| formula | space group | case | functional | result | experiment |
|---|---|---|---|---|---|
| rhombohedral NbTaNa₂O₆ | R3 | biaxial ε_∥ = -1%, (0001) plane | DFT (r2SCAN) | calculated band gap E_g 3.33 eV | - |
| WMo | Ama2 | - | DFT (PBE) | calculated band gap E_g 0.00 eV | - |
| Ni3Cu3Sn2 | Pmm2 | - | DFT (PBE) | atomic volume 13.9 Å3/atom | - |
| trigonal TaPF | P3m1 | +2% uniaxial deformation along [11̄00] | DFT-LDA | calculated band gap E_g 0.00 eV | - |
| cubic GeTe | - | - | DFT-LDA | speed of sound (longitudinal, polycrystalline) 4.310 km/s; transverse elastic wave velocity in the polycrystal 2.671 km/s; Debye characteristic temperature from elastic data 300.1 K | GeTe (R3m): longitudinal speed of sound 3.3 km/s (polycrystal, resonant ultrasound spectroscopy), transverse speed of sound 1.74 km/s (polycrystal, 300 K, resonant ultrasound); GeTe (rhombohedral, R3m): Debye temperature 215.3 K (ceramic, 300 K, from elastic constants, derived from ultrasonic sound velocities) |
| hexagonal BiTeCl | P6₃mc | - | PBE+D3(BJ) | atomic volume 32.4 Å3/atom | - |
| cubic ordered Sc₀.₂₅Al₀.₇₅N | P4̄3m | - | DFT (PBE) | ε(0) 10.1 | Sc0.25Al0.75N (alloy, wurtzite, P63mc): static permittivity 22 (film, along c, 300 K, capacitance-voltage) |
| B2 GaRu | - | - | DFT (PBEsol) | density of states within about 0.2 eV of the Fermi energy 0.890 states/eV per atom; average band velocity magnitude at E_F 4.819 10⁵ m/s; modulus of rigidity (Hill average) 103.0 GPa; E_VRH 268.7 GPa; elastic stiffness constant C11 330.9 GPa; elastic stiffness constant C12 176.8 GPa | - |
| orthorhombic ZrPbO₃ | Amm2 | biaxial ε_∥ = -3%, (001) plane | DFT-LDA | calculated direct band gap 2.878 eV | - |
| LaGdCu2O4 | C2/m | - | DFT (PBE) | ρ 5.825 g/cm3; avg. NN distance r_NN 1.963 Å; lattice parameter along the a axis 11.62 Å; cell parameter along the b axis 3.745 Å; unit-cell edge length c 6.496 Å; cell angle beta (conventional cell) 100.6 deg | - |
| monoclinic ZrSi₂O₆ | C2 | +2% uniaxial deformation along [100] | WC | calculated direct band gap 5.447 eV | - |
| monoclinic Zn₂As₂O₇ | C2/m | - | PET-MAD-S 1.6 (machine-learned potential) | atomic volume 11.8 Å3/atom | Zn2As2O7 (C2/c): volume 12.13 Å³/atom (240 K, diffraction) |
| monoclinic Nb₅TaHfN₇ | Cm | - | DFT (PBEsol) | density of states within about 0.4 eV of the Fermi energy 0.348 states/eV per atom | - |
| hexagonal ordered Hf₀.₅Zr₀.₅N | P6̄m2 | -2.25% uniaxial deformation along [11̄00] | optB88-vdW | density of states within about 0.2 eV of the Fermi energy 0.261 states/eV per atom | - |
| tetragonal ordered Hf₀.₂₅Ti₀.₇₅O₂ | P4̄m2 | - | vdW-DF-cx | atomic volume 10.1 Å3/atom | - |
| Te-I | - | -4.5% uniaxial deformation along [11̄00] | DFT-LDA | atomic volume 30.4 Å3/atom | unstrained Te (P3121): volume 33.94 Å³/atom (diffraction) |